First-principles data

Measurements on WS2 (P63/mmc) find a volume of 17.68 Å³/atom (diffraction). Within r²SCAN, 2H-WS2 (P63/mmc) is found to have an average volume per atom of 19.1 Å^3/atom.

GdPSe (Pnma) was studied in r²SCAN, where its largest site-resolved magnetic moment equals 7.01 μB, its net magnetization equals 0.00 T, its magnitude of the spin polarization at the Fermi level equals 0.00 % and its magnetic energy difference ΔE = E_other − E_FM (lowest-energy other order) equals -5 meV per magnetic atom.

rhombohedral Ti5Ru6Sb3 (R3m) was studied in r²SCAN, where its shear modulus of elasticity equals 76 GPa and its modulus of elasticity in tension equals 201 GPa.

Within HSE, Li2AgI3 (Cmc21) is found to have a net magnetic moment μ of 0.00 μB per atom.

hexagonal TaNb3N4(10-11) (P-6m2) was studied in r²SCAN, where its surface energy γ equals 2.95 J/m^2.

NaAgNi2V2O8 (P-1) was studied in r2SCAN+rVV10, where its mass density equals 4.32 g cm⁻³, its energy above the convex hull of competing phases equals 40 meV/atom and its cohesive energy equals 5.25 eV/atom.

monoclinic Zn4In3GaAs4Te4 (Cm) was studied in r2SCAN+rVV10, where its mass density equals 5.64 g cm⁻³, its energy above the convex hull of competing phases equals 17 meV/atom and its cohesive energy equals 2.94 eV/atom.

Within HSE, Rb2Ba2SeS2 (R-3m) is found to have a net magnetic moment μ of 0.00 μB per atom.

Within a fit to the RPA's screening (on r2SCAN's bands), cubic Ag4(SO4)Te (P2_13) is found to have a range-separation parameter of the model dielectric function of 1.29 Å⁻¹.

orthorhombic Sn3Se(100) (Pmm2) was studied in r2SCAN+rVV10, where its surface energy γ equals 0.57 J/m^2.

Within r2SCAN+rVV10, cubic CdRh2S4 (Fd-3m) is found to have a formation energy per atom of -0.68 eV/atom.

Within rev-vdW-DF2, triclinic BiTcO5 (P-1) is found to have a layer exfoliation energy of 15.9 meV/Å^2.

Within r2SCAN+rVV10, the (10-12) surface of BaAuBi (P63/mmc) is found to have a surface energy γ of 0.67 J/m^2.

Within GGA-PBEsol, tetragonal MgCu2Si2(112) (I4/mmm) is found to have a workfunction of 4.65 eV.

orthorhombic HgOsO4 (Cmmm) was studied in r²SCAN, where its bulk modulus equals 107 GPa.

cubic La3SnN (Pm-3m) was studied in GGA-PBEsol, where its bulk modulus equals 77 GPa.